hcp magnesium metal | PBEsol | average volume per atom: 22.5 Å3/atom [observed: volume = 23.24 Å³/atom (diffraction)]
NWZr (space group #129) | SevenNet-l3i5 (machine-learned potential) | average volume per atom: 14.5 Å3/atom
zinc-blende cadmium sulphide (space group #216) | Stillinger-Weber (force field) | average volume per atom: 24.8 Å3/atom [observed: volume = 24.81 Å³/atom (diffraction)]
CaCu2 (space group I4/mmm) | PBE | average volume per atom: 18.6 Å3/atom
niobium metal (space group #229), at a pressure of 12 GPa | PBE | average volume per atom: 17.3 Å3/atom [observed: Nb (Im-3m) at ambient pressure: volume = 18.56 Å³/atom (diffraction)]
dihafnium silicide (space group #140) | PET-OMAD-S (machine-learned potential) | average volume per atom: 18.2 Å3/atom
B1 strontia | r²SCAN | average volume per atom: 17.3 Å3/atom [observed: volume = 17.18 Å³/atom (diffraction)]
Pt7Sb (space group #225) | PET-OMAD-S (machine-learned potential) | average volume per atom: 15.6 Å3/atom
TiMo2Al (space group P4/mmm) | PET-OMAD-S (machine-learned potential) | average volume per atom: 15.3 Å3/atom
YRh2 (space group Fd-3m) | LDA | average volume per atom: 16.8 Å3/atom [observed: volume = 17.56 Å³/atom (diffraction)]
InB3N4 (space group P-43m) | MACE-MPA-0 (machine-learned potential) | average volume per atom: 8.1 Å3/atom
Na3As-type lithium phosphide, +0.5% isotropic strain within the (11-20) plane | PBEsol | average volume per atom: 14.5 Å3/atom [observed: unstrained Li3P (P63/mmc): volume = 14.63 Å³/atom (167 K, diffraction)]
graphite (carbon) (space group #194), +1% isotropic strain within the (0001) plane | r²SCAN+rVV10 | average volume per atom: 8.9 Å3/atom [observed: unstrained C (P63/mmc): volume = 8.82 Å³/atom (diffraction)]
AgMo3 (space group #65) | WC | average volume per atom: 15.8 Å3/atom
titanium diselenide (space group #141) | MACE-MPA-0 (machine-learned potential) | average volume per atom: 23.2 Å3/atom [observed: TiSe2 (P-3m1): volume = 21.80 Å³/atom (diffraction)]
BGaNP (space group #156), -1.5% isotropic strain within the (0001) plane | PBEsol | average volume per atom: 11.4 Å3/atom
Hg4S3Te (space group #215) | r²SCAN | average volume per atom: 28.4 Å3/atom
TiTaMoAl5 (space group P4/mmm) | PET-OMAD-S (machine-learned potential) | average volume per atom: 15.6 Å3/atom
zincblende magnesium selenide | PBE | average volume per atom: 26.9 Å3/atom
alpha-AlF3 (space group R-3c) | PET-MAD-S 1.6+D3(BJ) (machine-learned potential) | average volume per atom: 10.5 Å3/atom [observed: volume = 10.92 Å³/atom (diffraction)]
B2 MgPd | r²SCAN | average volume per atom: 15.7 Å3/atom [observed: volume = 15.19 Å³/atom (diffraction)]
BaK (space group #221) | PET-OMAD-S (machine-learned potential) | average volume per atom: 65.9 Å3/atom
Hf2NbCN2 (space group P-3m1) | LDA | average volume per atom: 11.1 Å3/atom
CuAu-ordered AsGa2P | PET-MAD-S 1.6+D3(BJ) (machine-learned potential) | average volume per atom: 21.2 Å3/atom
MoSi2-type PdTi2, +1.5% isotropic strain within the (001) plane | revPBE | average volume per atom: 16.7 Å3/atom [observed: unstrained PdTi2 (I4/mmm): volume = 16.00 Å³/atom (diffraction)]
wurtzite AlN (space group P63mc), at 3 GPa | PBE | average volume per atom: 10.5 Å3/atom [observed: AlN (P63mc) at ambient pressure: volume = 10.43 Å³/atom (diffraction)]
magnesium cyanamide (space group #166) | r²SCAN | average volume per atom: 10.8 Å3/atom
TiMo3 (space group Cmmm) | PBE | average volume per atom: 15.9 Å3/atom
RuO2 (space group P42/mnm), +3% biaxial strain in the (001) plane | GFN1-xTB (tight binding) | average volume per atom: 10.9 Å3/atom [observed: unstrained RuO2 (P42/mnm): volume = 10.46 Å³/atom (diffraction)]
cubic indium(III) arsenide (space group #216) | LDA | average volume per atom: 27.6 Å3/atom [observed: volume = 27.79 Å³/atom (diffraction)]
delta′-Al3Li | PBE | average volume per atom: 16.4 Å3/atom
SrGe4 (space group I4/mmm) | WC | average volume per atom: 22.8 Å3/atom